When tetragonal ZrInAl2 in P4/mmm is calculated with optB88-vdW, the volume is 19 Å³/atom.
When rhombohedral C3Si7 in R3m is calculated with GGA-PBEsol, the volume is 13 Å³/atom.
We ran rVV10 on monoclinic HfSn2Se6 in C2/m and found that its volume is 27 Å³/atom.
We ran rMS-RPBEl on cubic Ta2WCu in Fm-3m and found that its volume is 16 Å³/atom.
We ran MACE-MPA-0 (machine-learned potential) on tetragonal Sc4Co in I4/m (-0.5% biaxial strain in the (100) plane) and found that its volume is 21 Å³/atom.
When rhombohedral Y2LuAlS6 in R3 is calculated with GGA-PBEsol, the volume is 22 Å³/atom.
When orthorhombic GeClBr in Pmn21 is calculated with r2SCAN+rVV10, the volume is 29 Å³/atom.
We ran GGA-PBEsol on MgTlAlSeTe3 in P1 and found that its volume is 31 Å³/atom.
We ran r2SCAN-L on tetragonal VCr7 in I4/mmm and found that its volume is 11 Å³/atom.
When AlRu in P4/mmm is calculated with r2SCAN+SOC, the volume is 13 Å³/atom. Experiment gives AlRu (Pm-3m) a volume of 13.39 Å³/atom (diffraction).
We ran PET-OMAD-S (machine-learned potential) on tetragonal CuTi2P3 in P-4m2 and found that its volume is 14 Å³/atom.
When Pb4SSe3 in R-3m is calculated with PET-MAD-S 1.6 (machine-learned potential), the volume is 29 Å³/atom.